Computed values

HSE06+D3(BJ) gives silver dithionate in C2/m a calculated bandgap energy of 0.0 eV. PBEsol gives Pt3IrGe4 in Pm an average DOS within approximately ±0.4 eV of the Fermi level of 0.264 states/eV per atom. PET-OMat-S (machine-learned potential) predicts that Mo4V2TiZrN8 in C2/m has a maximum zone-centre vibrational frequency of the computational cell of 602.9 1/cm and an E_mix (ref. ZrVMo2N4 and TiVMo2N4, both P2/m) of 3.484 meV/atom. PBEsol gives a neutral Zn-on-Al antisite in Zn2CrAl3O8 in R-3m (28-atom cell) a calculated widest band gap in the vicinity of the Fermi level of 1.559 eV and a calculated gap between the highest occupied and lowest unoccupied levels of 0.000 eV. In the lab, Sn6Mn6Hf (P6/mmm) shows an ordered moment of 2.18 μB (for Mn, at 2 K, by neutron diffraction). v2-sregTM predicts that Sn6Mn6Hf in P6/mmm has an average DOS within approximately ±0.4 eV of the Fermi level of 0.464 states/eV per atom, a spin polarization near the Fermi level of -8.02 % and a maximum local spin moment of 2.312 μB. r2SCAN+rVV10 predicts that Zr7HfN8 in P-6m2 has a formation energy per atom of -2.0 eV atom⁻¹. r2SCAN predicts that an AgScSe2(0 0 1) slab in P2_12_12_1 (13.1 Å film) has an electron affinity of 5.0 eV. HSE06 predicts that a (110) film of SrTl (about 8 Å thick, with Li for the outermost Sr) has a calculated bandgap energy of 0.0 eV. HSE06 gives Be at the Pd position in InPd3 in Pm-3m (1 in 24) an average DOS within approximately ±0.4 eV of the Fermi level of 0.343 states/eV per atom. r2SCAN+D3(BJ) predicts that Ga9In15Te12As2Se10 in Cm (far pair) (remark: doubtful: the reference from which the result counts may be unsound) has an E_int of the pair (< 0 for attraction) of -0.144 eV. DD-r2SCANH gives S substituting for O (6-fold site) in Mg6SnO8 in Fm-3m (12.5% S) a calculated widest band gap in the vicinity of the Fermi level of 6.285 eV and a calculated gap between the highest occupied and lowest unoccupied levels of 6.285 eV. r2SCAN predicts that a neutral vacant Ba site in In6ZnBa in P4/mmm (32-atom cell, from the pure elements) has a formation energy E_f of 2.9 eV. GAM predicts that SrPb2V2O8 in R-3m (remark: doubtful) has a directional harmonic mean hole mass ⟨1/m_h*⟩⁻¹ of 1.619 m0. r2SCAN predicts that Na4MoN2SO in P1 (remark: doubtful) has a directional harmonic mean hole mass ⟨1/m_h*⟩⁻¹ of 4.792 m0. PET-OMat-S (machine-learned potential) gives InCu2Pt3 in Cmmm a formation energy per atom of -0.3 eV atom⁻¹. LDA gives Ge10Si5C in P1 an average DOS within approximately ±0.4 eV of the Fermi level of 0.056 states/eV per atom. r2SCAN+rVV10 gives a neutral I antisite on the Pb site (8-fold site) in Pb4F7I in Cmcm (24-atom cell) (remark: doubtful: the cell's symmetry or starting geometry may have kept it from a lower structure) a net spin magnetic moment per cell of 3 μB and a maximum local spin moment of 1.530 μB. PBEsol gives a NiCo2(1 1 0) slab in I4/mmm (3.4 Å film) a surface energy per unit area of 2.8 J m⁻². r2SCAN gives S at the Sb position (site 5 of 6) in GaInSb2 in Pm (1 in 12) a calculated gap between the highest occupied and lowest unoccupied levels of 0.000 eV. r2SCAN predicts that Ga2AuPtLa in P4/nmm (remark: doubtful) has an average DOS within approximately ±0.2 eV of the Fermi level of 0.504 states/eV per atom. LDA predicts that Sr2BaTe2S in C2/c has a directional harmonic mean hole mass ⟨1/m_h*⟩⁻¹ of 0.389 m0. PBEsol gives a neutral Pt antisite on the Ga site (site 1 of 3) in Ga4Pd3PtSr2 in P-4m2 (30-atom cell) an average DOS within approximately ±0.4 eV of the Fermi level of 0.497 states/eV per atom. r2SCAN gives Se at the As position (site 2 of 3) in In6As5Sb in P-1 (1 in 10) an energy of substitution of -1.0 eV. r2SCAN predicts that TiCu3LiTe4 in P-43m has a median optical transition energy of 3.651 eV.